Ni7AuSn8 [P-3m1]; PBEsol; atomic volume 17 Å3/atom
Ga2In2BAs5 [C2, #5]; PBEsol (remark: doubtful: it relaxed to a cell whose proportions differ from the given one's by over 8%); atomic volume 23 Å3/atom
TlGaSSe [P3m1], +1.5% uniaxial strain along [1-100]; LMBJ; computed smallest direct gap 0.962 eV
manganese gold nitride Mn3AuN [P-4m2, #115], +3% equibiaxial strain in (110); PBEsol (remark: doubtful: two programs disagree under PBEsol); E_strain 15.85 meV per atom
lithium oxide LiO2 [Pnnm, #58]; v2-sregTM; average DOS within approximately ±0.2 eV of the Fermi level 0.549 states/eV per atom
tin phosphide Sn3P4 [P-43m, #215]; DD-RSH-CAM; photon energy at which the absorption coefficient reaches 10 μm⁻¹ 2.013 eV; reflectance (589 nm) 39.24 %; n(589 nm) 4.264; imaginary part of the refractive index at 589 nm 0.600; n(193 nm) 1.355; imaginary part of the refractive index at 193 nm 2.568
Pd4In [Imma]; MACE-MPA-0 (machine-learned potential); ΔEf -0.3 eV per atom
bismuth niobium oxide Bi3NbO7 [C2221, #20], +1.6% equibiaxial strain in (010); HSE06; computed energy gap 3.0 eV
ordered FeCo2In0.75Ga0.25 [Pm-3m, #221]; PBEsol; magnetic moment per atom 1.3 μ_B/atom
Ca2CoNi3P4 [P-4m2]; BEEF-vdW; average DOS within approximately ±0.2 eV of the Fermi level 0.591 states/eV per atom; near-EF spin polarization -17.59 %; largest local magnetic moment (spin contribution) 0.879 μ_B
ZrVCN [R3m, #160]; PET-OMAD-S (machine-learned potential); shear modulus (VRH average) 155.5 GPa; polycrystalline Young's modulus (Hill) 387.2 GPa; second-order elastic constant C11 446.2 GPa; second-order elastic constant C12 149.8 GPa; second-order elastic constant C13 162.7 GPa; second-order elastic constant C33 432.8 GPa
Zn-Pb compound Zn8Pb [I4/mmm, #139]; LDA; average DOS within approximately ±0.2 eV of the Fermi level 0.288 states/eV per atom
nickel silicide NiSi [C2, #5]; PBEsol; average DOS within approximately ±0.4 eV of the Fermi level 0.409 states/eV per atom; relative energy vs. Pmmn ordering 180.3 meV per atom
orthorhombic WP, [001], [100] shear strain component = +1.8%; r2SCAN; average DOS within approximately ±0.2 eV of the Fermi level 0.369 states/eV per atom; E_strain 2.730 meV per atom; shear stress 3.287 GPa
Pt2TiS3Se3 [R3, #146]; r2SCAN+rVV10; ΔEf -0.7 eV per atom
GeI2 [P63mc, #186], at the lattice parameters of GeAt2; r2SCAN+rVV10; mean nearest-neighbor separation 3.028 Å; mean distance between the iodine site and the 3 closest atoms 3.028 Å
trigonal Se [P3121, #152], uniaxial strain ∥ [11-20]: +1.5%; r2SCAN+D3(BJ); unit cell dimension c 5.012 Å; D_calc 4.825 g/cm^3; mean nearest-neighbor separation 2.382 Å; minimum first-shell coordination distance d_min of Se 2.382 Å; d_max from Se to its first coordination shell 2.383 Å; average transverse strain -0.450 % [lab value: unstrained Se (gray, P3121): a = 4.36, c = 4.95 Å (298 K); unstrained Se (hexagonal-rhombohedral (grey, metallic), P3121): density = 4.82 g/cm³]
TiCoCu [I4mm], +2.4% biaxial strain in the (001) plane; MACE-MPA-0 (machine-learned potential); atomic volume 13 Å3/atom
yttrium indium nitride Y3In2N5 [Immm, #71]; rSCAN; electron effective mass 0.18 mₑ
K3AsS4 [I-43m, #217]; r2SCAN+D3(BJ)-ATM; atomic volume 27 Å3/atom
Ag-Cd compound Ag8Cd [I4/mmm, #139]; PBEsol; atomic volume 17 Å3/atom
Ni3Sn [P63/mmc], +2% uniaxial strain along [0001]; r2SCAN; atomic volume 13 Å3/atom [lab value: unstrained Ni3Sn (P63/mmc): volume = 12.89 Å³/atom (diffraction)]
Zr-Ir-Cu compound Zr2Ir2Cu [C2/c, #15]; PET-OMat-S (machine-learned potential); atomic volume 17 Å3/atom
Ta-V-Ir-Co compound TaV3Ir2Co4 [Pmc21, #26]; PBEsol; average DOS within approximately ±0.4 eV of the Fermi level 0.962 states/eV per atom